| compound | symmetry | case | method | remark | result | experimental value |
|---|---|---|---|---|---|---|
| cubic CaZrO3 | No. 221 | started as Cmmm | GGA-PBE | - | density ρ 4.202 g/cm3; average distance from each atom to its closest neighbor 2.240 angstrom; unit cell dimension a 4.138 angstrom; minimum pair distance r_min around Zr sites 2.069 angstrom | a = 4.02 Å (diffraction); CaZrO3 (perovskite type, Pnma): density = 4.621 g/cm³ (X-ray cell volume) |
| TiVO4 | No. 65 | - | CHGNet 0.3.0 (machine-learned potential) | - | atomic volume 10.5 Å³ per atom | - |
| cubic NaTaO3 | Pm-3m | - | HSE06@PBE | - | calculated lowest direct band-gap energy E_dir 4.804 eV | NaTaO3 (orthorhombic perovskite, Pnma): band gap = 4.0 eV |
| LaAlO3 | Imma | +2.25% shear strain between [100] and [010] | GGA-PBEsol | - | average distance from each atom to its closest neighbor 2.013 angstrom; minimum distance from O to its nearest neighbors 1.897 angstrom; maximum first-shell O–neighbour separation r_max 1.904 angstrom | - |
| RhCuAl | No. 156 | at 9 GPa | LAK | - | electronic density of states near the Fermi level (within about 0.2 eV) 0.429 states/eV per atom; average electron speed at the Fermi level 5.983 10⁵ m/s | - |
| ScInGaN3 | No. 156 | - | HSE | - | calculated band gap 2.69 eV | - |
| Ca2BrI3 | No. 156 | - | PBE+D3(BJ) | - | density ρ 3.987 g/cm3; average distance from each atom to its closest neighbor 3.051 angstrom; unit cell dimension a 4.387 angstrom; lattice parameter c 13.51 angstrom; ⟨d_NN⟩ (Ca site, 6-fold coordination) 3.067 angstrom | - |
| Sn7Si5 | No. 5 | - | GGA-PBE | doubtful: the gap is so narrow that the bands may be inverted | electron effective mass 0.16 mₑ | - |
| TiNbN2 | No. 123 | - | LAK | doubtful | average electron speed at the Fermi level 7.884 10⁵ m/s | - |
| Sr2ZrPbO6 | No. 25 | - | MACE-MPA-0 (machine-learned potential) | without LO-TO splitting | highest phonon wavenumber at q = 0 (without LO–TO splitting) 678 1/cm | - |
| Zn6S2Se3Te | No. 156 | - | MACE-MPA-0 (machine-learned potential) | - | frequency of the lowest Γ-point optical mode (negative values denote imaginary frequencies) 28.64 1/cm | - |
| NiCu2Al | No. 160 | - | MACE-MPA-0 (machine-learned potential) | - | elastic modulus C44 54.84 GPa; Voigt-Reuss-Hill Poisson ratio ν_VRH 0.328; longitudinal acoustic velocity (polycrystalline average) 5.323 km s⁻¹; isotropic aggregate V_S 2.695 km s⁻¹; elastic Debye temperature θ_D 389.4 K | - |